First-principles data

* chalcopyrite CuGaTe2 (I-42d), +3% uniaxial strain along [100]: r²SCAN harmonic average of the effective mass of holes over crystal directions 0.160 m_e, strain energy E_s 3.849 meV per atom, uniaxial stress (tension positive) 1.543 GPa [experimental value: CuGaTe2 (I-42d): hole mass = 0.65 m_e (powder, doped, 300 K, density-of-states mass from measured Seebeck and Hall data)]
* C5H12O4 (I-4), at 8 GPa: MS-B86bl harmonic average of the effective mass of holes over crystal directions 2.002 m_e
* Rb2NaSbO4 (I-4): r²SCAN (remark: doubtful) harmonic average of the effective mass of holes over crystal directions 7.727 m_e
* P3Cl14Br (I4/m): HSE06 (remark: doubtful) harmonic average of the effective mass of holes over crystal directions 8.350 m_e
* AgCdPS4 (I-4): PBEsol harmonic average of the effective mass of holes over crystal directions 0.742 m_e, arithmetic mean of the Voigt and Reuss shear moduli 12.19 GPa, E_VRH 32.71 GPa, elastic tensor component C11 45.37 GPa, elastic tensor component C12 21.84 GPa
* Sb4TeSe3Cl4 (P3m1), -1.6% biaxial strain in the (0001) plane: LDA harmonic average of the effective mass of holes over crystal directions 0.517 m_e, strain energy E_s 3.058 meV per atom, mean in-plane normal stress in the tension-positive convention -1.133 GPa
* Sr3N2 (C2/m), -1.5% uniaxial strain along [100]: r²SCAN harmonic average of the effective mass of holes over crystal directions 1.460 m_e, strain energy E_s 0.644 meV per atom, uniaxial stress (tension positive) -0.593 GPa
* SnH3BrClF (Pnma): rVV10 harmonic average of the effective mass of holes over crystal directions 3.033 m_e
* Ca2B2SiO7 (P-421m), -2% uniaxial strain along [100]: GLLB-SC (remark: doubtful) harmonic average of the effective mass of holes over crystal directions 3.603 m_e
* SrO (P63/mmc), -2% biaxial strain in the (11-20) plane: r²SCAN harmonic average of the effective mass of holes over crystal directions 0.838 m_e, median of the energy distribution of optical transitions 9.175 eV, strain energy E_s 8.864 meV per atom, mean in-plane normal stress in the tension-positive convention -4.036 GPa
* wurtzite ZnS (P63mc), +1.2% shear strain between [1-100] and [11-20]: TASK harmonic average of the effective mass of holes over crystal directions 0.504 m_e [experimental value: unstrained ZnS (P63mc): hole mass = 1.4 m_e (along c, top)]
* GaSeS (P1): rMGGAC harmonic average of the effective mass of holes over crystal directions 1.534 m_e
* LiH3O2 (C2/m), +1.5% biaxial strain in the (001) plane: HSE06+D3 (remark: doubtful) harmonic average of the effective mass of holes over crystal directions 3.329 m_e
* SbNO (I212121), -1.5% uniaxial strain along [001]: HLE17 harmonic average of the effective mass of holes over crystal directions 4.762 m_e
* InGa6P7 (I-4m2), -1% biaxial strain in the (110) plane: PBEsol harmonic average of the effective mass of holes over crystal directions 0.219 m_e, strain energy E_s 1.916 meV per atom, mean in-plane normal stress in the tension-positive convention -1.381 GPa
* Mo2W2S7Te (P3m1): rev-vdW-DF2 harmonic average of the effective mass of holes over crystal directions 1.227 m_e
* Bi2Si3O9 (P63/m), at 8 GPa: HLE17 harmonic average of the effective mass of holes over crystal directions 1.519 m_e
* ZnNbVO6 (Cm): PBEsol harmonic average of the effective mass of holes over crystal directions 1.523 m_e
* Li3NbS2Se2 (Cmm2), -1.6% biaxial strain in the (100) plane: SOGGA (remark: doubtful) harmonic average of the effective mass of holes over crystal directions 1.722 m_e
* Al6Se5S (P3m1), at 1 GPa: rev-vdW-DF2 harmonic average of the effective mass of holes over crystal directions 0.387 m_e
* MgScInSiO6 (R3), on the lattice of MgAlInSiO6: AM05 (remark: doubtful) harmonic average of the effective mass of holes over crystal directions 2.951 m_e
* COS (R3m), +2% biaxial strain in the (10-10) plane, other dimensions held: rVV10 (remark: doubtful) harmonic average of the effective mass of holes over crystal directions 3.489 m_e
* RbKCu2C4 (P-4m2), at 2 GPa: rSCAN harmonic average of the effective mass of holes over crystal directions 4.109 m_e
* Pb3SnTe4 (C2/m), +0.5% biaxial strain in the (001) plane: MS2 (remark: doubtful) harmonic average of the effective mass of holes over crystal directions 0.093 m_e